Calculated properties

| Formula | Symmetry | System | measured | Method | Result |
|---|---|---|---|---|---|
| hexagonal In3Cu3Pd2 | P-62m, hexagonal | - | - | HSE | near-Fermi-level density of states (DOS, window half-width ≈ 0.2 eV) 0.171 states/eV per atom |
| gamma-magnesium orthogermanate | - | at 7.5 GPa | Mg2GeO4 (spinel, Fd-3m): optical gap 5.1 eV (film, spectroscopic ellipsometry) | r²SCAN+D3(BJ) | calculated band-gap energy 4.41 eV |
| fergusonite lutetium tantalate | C2/c, monoclinic | +1% biaxial strain in the (100) plane | unstrained LuTaO4 (P2/c): volume 11.92 Å³/atom (diffraction) | r²SCAN | V/N 12.1 A^3/atom |
| In3Ga2P2As3 | Imm2 | -2.4% biaxial strain in the (010) plane | - | r²SCAN | strain-induced change in total energy 12.96 meV per atom; mean in-plane normal stress in the tension-positive convention -3.460 GPa |